Compound  Space group  System  Functional  Volume [Å³/atom]  experiment
delafossite CuInO2  R-3m  +1.5% uniaxial strain along [11-20]  PBEsol+D3  13.7  unstrained CuInO2 (R-3m): volume 13.60 Å³/atom (diffraction)
Na2TlInBr4  P2/m, monoclinic  uniaxial strain ∥ [100]: +1.5%  r2SCAN  31.5  -
Heusler TiPd2Sn  Fm-3m  -  HSE06  16.4  -
gray tin (Sn)  -  -  r2SCAN  35.4  volume 34.19 Å³/atom (diffraction)